Within DFT-r2SCAN, Pb4C3Ge (space group P-4m2) (-2% biaxial strain in the (001) plane) is found to have a relative change in the (001) interplanar spacing of 2.189 %.

A two-dimensional crystal of HfSeTe (biaxial strain ε_∥ = +3%) was studied in DFT-r2SCAN (remark: doubtful), where its strain-induced change in total energy equals 18.37 meV atom⁻¹.

InAlN2 (space group #156) (uniaxial strain ∥ [0001]: +3%) was studied in HSE06@PBE, where its theoretical electronic band gap equals 1.07 eV. Experimentally, Al0.5In0.5N (alloy, wurtzite, P63mc) has an optical gap of 2.56 eV (film, sputtered on sapphire, degenerate n-type 10^20-10^21 cm-3, Burstein-Moss shifted).

In3Te2S (space group #164) (under biaxial strain of +0.75% in the (0001) plane) was studied in MACE-MPA-0 (machine-learned potential), where its V/N equals 28.5 Å³/atom.

Within DFT-PBEsol, ZnB2CSi (space group #31) (at a pressure of 4.5 GPa) is found to have an electronic density of states near the Fermi level (within about 0.2 eV) of 0.139 states/eV per atom.

W2MoO9 (space group #65) (under biaxial strain of +1.5% in the (001) plane) was studied in DFT-PBEsol (remark: doubtful: the gap is so narrow that the bands may be inverted), where its hole conductivity effective mass (directional harmonic mean) equals 1.877 m_0.

Na2TeO3 (space group #28) was studied in rev-vdW-DF2, where its theoretical electronic band gap equals 2.45 eV.

Within DFT-PBEsol, Tl3AsS3 (space group #160) (under biaxial strain of -1% in the (11-20) plane) is found to have a V/N of 25.4 Å³/atom. When unstrained Tl3AsS3 (R3m) is measured, the volume is 26.41 Å³/atom (diffraction).

KNaPbN2 (space group #115) was studied in DFT-PBEsol (remark: doubtful), where its electronic density of states near the Fermi level (within about 0.2 eV) equals 0.146 states/eV per atom.

LuF3 (space group #164) (at a pressure of 12 GPa) was studied in DFT-PBEsol, where its static ε_r equals 8.8. As measured, LuF3 (Pnma) at ambient pressure has a static permittivity of 9.629 (along b, 295 K, polarized infrared reflectance).

Within DFT-r2SCAN, Th2InH4 (space group #140) is found to have a compression modulus of 99 GPa.

Within PBE+D4, InGa3AlSb5 (space group Imm2) (+1.2% biaxial strain in the (001) plane) is found to have a V/N of 30.6 Å³/atom.